Calculated properties

Al3 In1 N6 Y2 (P1, triclinic); PET-OMAD-S (machine-learned potential); V/N 13.4 Å³ per atom
ZnRhSi2 (P4/nmm); GGA-PBEsol; V/N 14.3 Å³ per atom
Ge4 Se3 Te1 (Pm, monoclinic); rev-vdW-DF2; V/N 24.7 Å³ per atom
PtSiGe (P4/nmm); GGA-PBEsol; V/N 17.0 Å³ per atom
Ba1 F5 Pd1 (Immm, orthorhombic), biaxially strained by -0.5% in the (001) plane; GGA-PBEsol; V/N 18.6 Å³ per atom
C6H21BN3P (Cc, monoclinic); rVV10; V/N 8.1 Å³ per atom [lab value: volume = 8.66 Å³/atom (158 K, diffraction)]
beta-TeO2 (Pbca), +1.6% uniaxial strain along [001]; HSE06+D3; V/N 15.9 Å³ per atom [lab value: unstrained TeO2 (Pbca): volume = 15.36 Å³/atom (diffraction)]
Pb1 S3 Zn2 (P3m1, trigonal); MS0; V/N 23.9 Å³ per atom
Bi2 Fr9 Sb1 (Immm, orthorhombic), biaxially strained by -0.75% in the (010) plane; HSE06; V/N 54.7 Å³ per atom
C6H12S2 (P-1, triclinic), at 1.5 GPa; rVV10; V/N 8.9 Å³ per atom
La4Ag5Au (Amm2); PET-MAD-S 1.6 (machine-learned potential); V/N 26.0 Å³ per atom
Co1 Ge2 Ir1 Si2 (R-3m, rhombohedral); r²SCAN; V/N 14.8 Å³ per atom
Ge1 Mg1 P2 (I-42d, tetragonal), biaxially strained by +2% in the (001) plane; SCAN; V/N 22.1 Å³ per atom
Ti3InN (Pm-3m), -1.2% biaxial strain in the (111) plane; mBEEF; V/N 14.5 Å³ per atom
Ag2 Er1 La1 Si2 (P-3m1, trigonal); GGA-PBEsol; V/N 21.3 Å³ per atom
Al3 Fe1 Ir4 (P4/mmm, tetragonal); HSE06; V/N 13.4 Å³ per atom